DFT results

SevenNet-l3i5 (machine-learned potential) predicts that NiO in Fm-3m (remark: not the ground state) has a volume of 9.4 Å³ per atom. Measurements on NiO (Fm-3m) find a volume of 9.08 Å³/atom (diffraction).
DFT-LDA predicts that Al₄PAsSb₂ in I4̄, No. 82 (remark: doubtful) has an electron effective mass of 0.31 electron masses.